We ran r2SCAN+rVV10 on trigonal CaRe₂O₈ (calcium perrhenate) [#164] and found that its volume is 15.5 Å³ per atom.
When 1T-PtS2 [P-3m1] is calculated with optB88-vdW, the volume is 19.0 Å³ per atom. In experiments on it, the volume is 18.26 Å³/atom (diffraction).
We ran DFT (r2SCAN) on pyrochlore samarium zirconate and found that its volume is 13.6 Å³ per atom.
We ran r2SCAN+rVV10 on monoclinic Ag₂GeSeS₂ [#9] and found that its volume is 22.9 Å³ per atom.
When monoclinic CaYBiSe₄ [#10] is calculated with r2SCAN+rVV10, the volume is 28.4 Å³ per atom.
We ran r2SCANh on triclinic Mg₄ZrN₄ [#2] and found that its volume is 12.7 Å³ per atom.
We ran DFT (r2SCAN) on monoclinic Zn₂Sn₂AsP₃ [#5] and found that its volume is 23.2 Å³ per atom.
We ran r2SCAN+rVV10 on tetragonal Ca₃Hg₂Se₅ [#119] and found that its volume is 32.4 Å³ per atom.
We ran DFT (r2SCAN) on orthorhombic WCo₂B₄ [#71] and found that its volume is 8.1 Å³ per atom.
We ran r2SCAN+rVV10 on tetragonal AgZnGaTe₃ [#122] and found that its volume is 29.4 Å³ per atom.
When hexagonal ScPdGe [#189] is calculated with r2SCAN+rVV10, the volume is 16.9 Å³ per atom.
When orthorhombic KCuHf₂Se₅ [#63] is calculated with DFT (r2SCAN), the volume is 25.8 Å³ per atom.
When monoclinic GaAl₂N₃ [#8] is calculated with r2SCAN+rVV10, the volume is 10.7 Å³ per atom.
We ran DFT (r2SCAN) on cubic YbB₁₂ (ytterbium dodecaboride) [#225] and found that its volume is 8.0 Å³ per atom. As measured, it has a volume of 7.98 Å³/atom (160 K, diffraction).
When monoclinic BiBO₃ (bismuth orthoborate) [#14] is calculated with r2SCAN+rVV10, the volume is 12.8 Å³ per atom. In the lab, it shows a volume of 13.07 Å³/atom (diffraction).
When CaAlF5 [P21/c] is calculated with DFT (r2SCAN), the volume is 12.8 Å³ per atom. When CaAlF5 (C2/c) is measured, the volume is 13.09 Å³/atom (diffraction).